DFT results

cubic perovskite barium ruthenate by GGA-PBEsol -> volume 12.6 Å³ per atom; vs lab value: BaRuO3 (R-3m): volume = 13.78 Å³/atom (diffraction)
In2Ga3N5 (C2) by GGA-PBE -> hole effective mass (harmonic mean over directions) 0.172 m_0, VRH shear modulus G 77.84 GPa, Young's modulus (Voigt–Reuss–Hill average) 198.9 GPa, polycrystalline Poisson's ratio ν (Hill average) 0.278, Vickers hardness (empirical model) 11.75 GPa
GeSi13 (R3m), +2% biaxial strain in the (0001) plane, other dimensions held by GGA-PBE -> mean distance to the closest neighbouring atom 2.386 Å, min. Si–1NN distance 2.375 Å, distance from Si to its farthest first-shell neighbor 2.440 Å
Ba2TaZrO6 (P4/mmm), at 2.5 GPa by PBE+rVV10L -> volume 14.2 Å³ per atom
MgCaCl4, 2D sheet by GGA-PBE -> a-axis length 3.878 Å, lattice constant b 6.775 Å, mean distance to the closest neighbouring atom 2.576 Å, height difference Δz between the highest and lowest atoms 2.827 Å
CuAu-ordered GaAlAs2, under uniaxial strain of -3% in the [100] direction by GFN1-xTB (tight binding) -> strain energy 5.524 meV/atom, axial stress under uniaxial loading (tensile positive) -2.663 GPa
WNb2 (Fmmm, No. 69), in the WMo2 lattice by GGA-PBEsol -> lowest optical phonon frequency at Γ (imaginary shown as negative) 134.8 cm^-1
RhIrO4 (Cmmm, No. 65), sheared by +2.25% between the [100] and [001] axes by GGA-PBE -> density of states within about 0.2 eV of the Fermi energy 0.546 states/eV per atom, strain energy 2.022 meV/atom, shear stress 2.657 GPa
W3MoO12 (Amm2, No. 38), under uniaxial strain of -1.2% in the [010] direction by PBE0@PBE -> calculated smallest valence-to-conduction band gap at the same k-point 2.608 eV
W2S3Se (P3m1), +1% biaxial strain in the (0001) plane by PBE+D3(BJ) -> a-axis length 3.216 Å, cell parameter along the c axis 12.26 Å, D_calc 8.211 g/cc, mean distance to the closest neighbouring atom 2.436 Å, min. S–1NN distance 2.412 Å, distance from S to its farthest first-shell neighbor 2.421 Å
Cs2SnI6 (Fm-3m), +1% uniaxial strain along [111] by PET-OMat-S (machine-learned potential) -> volume 49.0 Å³ per atom; vs lab value: unstrained Cs2SnI6 (Fm-3m): volume = 43.67 Å³/atom (293 K, diffraction)
Cu2PbO2 (C2/c) by SevenNet-l3i5 (machine-learned potential) -> E_form -0.71 eV per atom
SnSi11 (P-4m2, No. 115), biaxially strained by +3% in the (001) plane by r²SCAN -> lowest optical phonon frequency at Γ (imaginary shown as negative) 74.45 cm^-1
TaNbO5 (Pm) by HSE06@PBE -> calculated energy band gap 3.60 eV
Sr2HfZrO6 (C2/m) by GGA-PBEsol -> minimum distance from Zr to any other atom 2.087 Å
CrB-type CuZr by DFT-LDA -> density of states within about 0.2 eV of the Fermi energy 0.932 states/eV per atom